crystal; symmetry; case; functional; V/N [Å³/atom]; expt.
PtNi4; I4/mmm; spins alternating (110) planes; GGA-PBEsol; 11.4; -
Ag2CdSnSe2Te2; C2, #5; -; GGA-PBEsol; 29.9; -
V2W2S7Te; P3m1; -; rev-vdW-DF2; 18.4; -
S; C2/c; at 4 GPa; rev-vdW-DF2; 20.7; S (Fddd) at ambient pressure: volume 25.78 Å³/atom (diffraction)
LaRuGe3; I4mm; -; PET-OMAD-S (machine-learned potential); 19.4; -
Ba3RhC3N3; P63/m, #176; P = 2 GPa; r2SCAN meta-GGA; 20.9; -
Nb3Ru5Ni4; Pmmm; -2% biaxial strain in the (100) plane; PET-MAD-S 1.6 (machine-learned potential); 13.2; -
CdHg3Te4; R3m, #160; -; Stillinger-Weber (force field); 33.8; -
Ti3Ni3Si2Ge; P-6, #174; -; r2SCAN meta-GGA; 13.2; -
Cs2Cu2ZrTe4; C222, #21; -; HSE06 hybrid DFT; 34.6; -
Cs2NiF5; P4/mmm; -; HISS; 21.0; -
Ni3Al3Si; R-3m, #166; -; HSE06 hybrid DFT; 12.7; -